MACE-MPA-0 (machine-learned potential) run on Lu2ZnPtO6 (space group C2/m) finished: formation energy per atom = -2.34 eV per atom
DFT (PBEsol) run on La2Cu2AlGa5 (space group Amm2) finished: mean density of states in a window of roughly ±0.2 eV centred on E_F = 0.342 states/eV per atom
rVV10 run on C10H12Cl2AgN4O2 (space group P-1), at 3 GPa (remark: doubtful: the average over energy may be far from the value at the Fermi level itself, and can even change the other way) finished: mean density of states in a window of roughly ±0.4 eV centred on E_F = 0.088 states/eV per atom
r²SCAN+D3(BJ) run on V2SnPt2S10 (space group Cm), on the lattice of V2SnPt2Se10 finished: mean density of states in a window of roughly ±0.4 eV centred on E_F = 0.384 states/eV per atom, spin polarization near the Fermi level = 55.93 %, maximum local spin moment = 1.456 Bohr magnetons
PBEsol+D3(BJ) run on wurtzite CdSe (space group P63mc), +6.75% shear strain between [11-20] and [0001] finished: harmonic mean of the directional hole effective masses = 0.191 m_0, strain energy per atom = 3.828 meV per atom, shear stress component = 0.664 GPa; vs expt.: unstrained CdSe (P63mc): hole mass 0.6 m_e (density-of-states)
DFT-LDA run on GeSi10C3 (space group R3m) finished: mean density of states in a window of roughly ±0.4 eV centred on E_F = 0.145 states/eV per atom
BEEF-vdW run on Ni3CuO (space group Pm-3m) finished: mean density of states in a window of roughly ±0.2 eV centred on E_F = 0.965 states/eV per atom, Voigt–Reuss–Hill shear modulus = 41.12 GPa, Hill Young's modulus E_H = 113.3 GPa, elastic tensor component C11 = 258.5 GPa, elastic tensor component C12 = 102.3 GPa, elastic tensor component C44 = 25.95 GPa
r2SCAN meta-GGA run on MnCu14Sn (space group P4/mmm) finished: average volume per atom = 12.3 Å³ per atom
DFT (PBEsol) run on CoPt2Cu3 (space group Pmmm) finished: average volume per atom = 12.6 Å³ per atom
vdW-DF3-opt1 run on Bi2Se (space group P-3m1), +2.25% shear strain between [11-20] and [1-100] (remark: doubtful: the k-mesh, or the interpolation on it, may be too coarse) finished: strain energy per atom = 1.256 meV per atom, shear stress component = 0.499 GPa
DFT (PBEsol) run on Ni7Mg (space group Fm-3m), -0.5% biaxial strain in the (001) plane finished: computed VBM–CBM gap = 0.00 eV
HSE06 hybrid DFT run on Ca2Al2O5 (space group Immm), on the lattice of Sr2Al2O5 finished: computed VBM–CBM gap = 3.70 eV
HSEsol run on MgHgSe2 (space group Cc) (remark: doubtful: it includes the strain energy of another functional's geometry) finished: ΔE vs. Cm order = 0.217 meV per atom
WC run on bcc Fe (space group Im-3m) finished: magnetic moment = 2.07 Bohr magnetons per atom; vs expt.: saturation moment per atom 2.22 μB (ground state)
PET-MAD-S 1.6 (machine-learned potential) run on La2Au6In (space group Fm-3m) (remark: without LO-TO splitting) finished: highest phonon wavenumber at q = 0 (without LO–TO splitting) = 177 cm-1
r²SCAN0 run on tetragonal SrSnO3 (space group I4/mcm), at 3 GPa finished: computed VBM–CBM gap = 4.99 eV; vs expt.: SrSnO3 (Pnma) at ambient pressure: optical gap 4.1 eV (roughly, an indirect gap, at an unstated temperature)
HSE06 hybrid DFT run on MgSnH6 (space group P312) finished: ρ_calc = 2.974 g/cm³, mean distance to the closest neighbouring atom = 1.860 Å, unit cell dimension a = 4.676 Å, c-axis length = 4.395 Å, H-site bond length averaged over the 2 nearest neighbours = 1.896 Å
PET-MAD-S 1.6 (machine-learned potential) run on Hf4InGa (space group Cmmm) finished: lowest ω_opt(Γ) (< 0 if imaginary) = 52.89 cm-1
DFT-LDA run on Ti2TaMo5 (space group P42/mmc) (remark: doubtful: it includes the strain energy of another functional's geometry) finished: formation energy per atom = -0.12 eV per atom
DFT (PBEsol) run on TiBi2AlO6 (space group R3) finished: average volume per atom = 11.6 Å³ per atom
DFT (PBEsol) run on AlC4O2F2 (space group P-1) finished: mean density of states in a window of roughly ±0.4 eV centred on E_F = 0.143 states/eV per atom
DFT (PBEsol) run on AlB2-type VB2, -2.4% biaxial strain in the (0001) plane finished: lowest ω_opt(Γ) (< 0 if imaginary) = 507.7 cm-1
r²SCAN+D3(BJ) run on TiMo2S8 (space group P-3m1), at 3 GPa (remark: doubtful: the cell's symmetry or starting geometry may have kept it from a lower structure) finished: average volume per atom = 19.4 Å³ per atom
r2SCAN meta-GGA run on Pb4HgSe5 (space group I4/mmm) finished: unit cell dimension a = 4.348 Å, c-axis length = 30.22 Å, ρ_calc = 8.281 g/cm³, mean distance to the closest neighbouring atom = 2.906 Å